crystal	symmetry	case	lab value	functional	remark	result
LiAlH4	P-43m	+0.75% biaxial strain in the (110) plane	unstrained LiAlH4 (P21/c): volume = 11.47 Å³/atom (diffraction)	DFT-PBEsol	-	cell volume per atom 10.8 A^3/atom
GeSSe	P3m1, #156	-	-	PBE+D3(BJ)	-	Hill-averaged shear modulus G$_{H}$ 22.61 GPa; Hill Young's modulus E$_{H}$ 56.90 GPa; elastic stiffness coefficient c$_{12}$ 42.24 GPa; elastic stiffness coefficient c$_{13}$ 15.97 GPa; elastic stiffness coefficient c$_{33}$ 32.65 GPa; elastic stiffness coefficient c$_{44}$ 11.02 GPa
Co$_{2}$PtSi$_{6}$	Immm, #71	-	-	DFT (LDA)	-	D(E) averaged from about 0.2 eV below to about 0.2 eV above E$_{F}$ 0.273 states/eV per atom
AgCrP$_{2}$Se$_{6}$	-	2D slab	-	WC	-	electron affinity χ 4.48 eV
PbSnAs$_{2}$	R3m, #160	under biaxial strain of -1.6% in the (0001) plane	-	SevenNet-l3i5+D3(BJ) (machine-learned potential)	-	cell volume per atom 32.6 A^3/atom
tin monoxide	Pmn2$_{1}$, #31	-	SnO (P4/nmm): volume = 17.48 Å³/atom (diffraction)	MACE-MPA-0+D3(BJ) (machine-learned potential)	-	cell volume per atom 18.9 A^3/atom
ZrSnTe$_{4}$	-	2D slab	-	DFT-PBEsol	-	work function Φ 5.19 eV
Cs$_{2}$NaI$_{3}$	P$\bar{3}$m1, #164	-	-	DFT-PBEsol	-	K$_{0}$ 12 GPa
CaMg4Sc	P-6m2	-	-	PET-OMat-S (machine-learned potential)	-	Hill-averaged shear modulus G$_{H}$ 18.09 GPa; Hill Young's modulus E$_{H}$ 46.36 GPa; elastic stiffness coefficient c$_{11}$ 64.26 GPa; elastic stiffness coefficient c$_{12}$ 24.42 GPa; elastic stiffness coefficient c$_{13}$ 20.44 GPa; elastic stiffness coefficient c$_{33}$ 59.53 GPa
NiCuAl$_{2}$	R3m, #160	-	-	DFT (LDA)	-	D(E) averaged from about 0.2 eV below to about 0.2 eV above E$_{F}$ 0.465 states/eV per atom; mean Fermi speed 5.201 10⁵ m/s
Sn$_{2}$LaNbO$_{6}$	Fm$\bar{3}$m, #225	-	-	SevenNet-l3i5 (machine-learned potential)	-	lowest zone-center optical phonon frequency (negative if imaginary) -234.8 cm-1
CdSbSnI	Pmmn, #59	-	-	PET-OMAD-S (machine-learned potential)	-	cell volume per atom 29.5 A^3/atom
Sc$_{2}$YInO$_{6}$	Cm, #8	-	-	SevenNet-0 (machine-learned potential)	-	K$_{0}$ 128 GPa
TaNb$_{2}$N$_{3}$	P2$_{1}$/m, #11	uniaxial ε_[001] = +2%, ε$_{⊥}$ = 0	-	PET-OMat-S (machine-learned potential)	-	total energy per atom referenced to zero strain 5.222 meV/atom; σ (uniaxial, tension positive) 7.370 GPa
Sr$_{2}$ScNbO$_{6}$	P4/mmm, #123	-	-	DFT-PBE	doubtful: it includes the strain energy of another functional's geometry	ΔH$_{f}$ -3.02 eV per atom
rock-salt magnesium sulfide	-	-	-	HSE06@PBE	-	theoretical E$_{g}$ 3.83 eV